Calculated properties

GaIn2Sb3 (P3m1) by PET-OMat-S (machine-learned potential) => bulk modulus 36 GPa
fcc Cu by PET-MAD-S 1.6 (machine-learned potential) => polycrystalline P-wave velocity 4.554 km/s, aggregate shear-wave velocity V_S 2.192 km/s, Debye temperature from elastic constants 325.5 K; vs lab value: longitudinal speed of sound = 4760 m/s (fcc), transverse speed of sound = 2270 m/s (298 K, rolled), Debye temperature = 315 K (3-layer polytype, calorimetric, Debye curve fitted where Cm = half of 3R)
Ti3Co3Ge2Si (P-6) by DFT (PBEsol) => V/N 13.0 Å^3/atom
IrPtSi2 (P2_1/m), ε_biax = +1% in the (010) plane by DFT (PBEsol) => calculated bandgap energy 0.00 eV
Bi2InSbTe6, 2D sheet by PET-OMAD-S (machine-learned potential) => heat of formation -0.18 eV per atom
trigonal Te (P3_121), under uniaxial strain of +1.5% in the [11-20] direction, other dimensions fixed by MACE-MPA-0+D3(BJ) (machine-learned potential) (remark: doubtful: it relaxed to a cell whose proportions differ from the given one's by over 8%) => lowest optical-branch frequency at the BZ center (negative for an imaginary mode) 61.75 1/cm
monoclinic HfMo2O8 (C2/c), ε_biax = +1% in the (001) plane by DFT (PBEsol) => calculated bandgap energy 2.90 eV
Ti2TaMoSe8 (Pmm2), -2.4% biaxial strain in the (010) plane by r²SCAN+rVV10 => calculated bandgap energy 0.00 eV
Co2ZrPt2 (I4/mmm) by MACE-MPA-0 (machine-learned potential) => G_VRH 35.26 GPa, Young's modulus (Voigt–Reuss–Hill average) 98.70 GPa, elastic stiffness coefficient c11 191.2 GPa, elastic stiffness coefficient c12 174.2 GPa, elastic stiffness coefficient c13 124.9 GPa, elastic stiffness coefficient c33 242.7 GPa
SrAl4 (I4/mmm), under uniaxial strain of +3% in the [001] direction, other dimensions fixed by revPBE+D3(BJ) (remark: doubtful) => electronic density of states near the Fermi level (within about 0.2 eV) 0.253 states/eV per atom
SnO, 2D sheet by DFT (LDA) => electron affinity χ 3.30 eV
α-Fe2O3 (R-3c), spins alternating (10-10) planes by LAK (remark: doubtful: it includes the strain energy of another functional's geometry) => ΔE relative to the FM-initialized calculation -217.9 meV per Fe atom
HfTiC2 (Pmmn), +1.5% biaxial strain in the (010) plane by DFT (PBE) => unit-cell parameter a 3.235 Å, lattice parameter b 4.497 Å, lattice parameter c 6.457 Å, crystallographic density D_x 8.853 g/cm³, average nearest-neighbor distance 2.235 Å, shortest C–X distance (X in the first shell) 2.221 Å
In3PSb2 (I4/mmm), at 3 GPa by DFT (r2SCAN) => unit-cell parameter a 4.124 Å, lattice parameter c 17.48 Å, crystallographic density D_x 6.917 g/cm³, average nearest-neighbor distance 2.795 Å, shortest In–X distance (X in the first shell) 2.664 Å, longest In–X distance (X = first-shell neighbor) 3.119 Å
MgRuP2 (R3m) by DFT (PBE) => unit-cell parameter a 3.823 Å, lattice parameter c 19.73 Å, crystallographic density D_x 3.736 g/cm³, average nearest-neighbor distance 2.318 Å
Fe5ZnO8 (F-43m) by DFT (PBE) => heat of formation -1.26 eV per atom
LaLuO3 (P2_1/m) by DFT (PBEsol) => V/N 14.2 Å^3/atom
ordered NiCl1.5Br0.5 (C2/m) by DFT (r2SCAN) => hole effective mass (harmonic mean over directions) 1.014 mₑ, largest single-site spin moment (m_max) 1.568 Bohr magnetons
GaAlB2Sb4 (Pmm2) by rVV10 => lowest optical-branch frequency at the BZ center (negative for an imaginary mode) -228.9 1/cm
MoNi3Ge2Si2 (Pm) by optB88-vdW => calculated bandgap energy 0.00 eV
Fe3Co2Ni (P-3m1) by SevenNet-0 (machine-learned potential) => V/N 11.6 Å^3/atom
zinc-blende GaAs, ε_biax = -1.5% in the (001) plane by DFT (r2SCAN) => crystallographic density D_x 5.374 g/cm³, average nearest-neighbor distance 2.440 Å, shortest Ga–X distance (X in the first shell) 2.440 Å, longest Ga–X distance (X = first-shell neighbor) 2.440 Å, strain along the (001) plane normal 1.269 %; vs lab value: unstrained GaAs (zincblende, F-43m): density = 5.316 g/cm³ (300 K)
LiAs (P2_12_12_1), at 3 GPa by DFT (PBEsol) => V/N 16.6 Å^3/atom; vs lab value: LiAs (P21/c) at ambient pressure: volume = 18.01 Å³/atom (diffraction)
h-ScN (P63/mmc) by DFT (PBE) => lowest optical-branch frequency at the BZ center (negative for an imaginary mode) 221.3 1/cm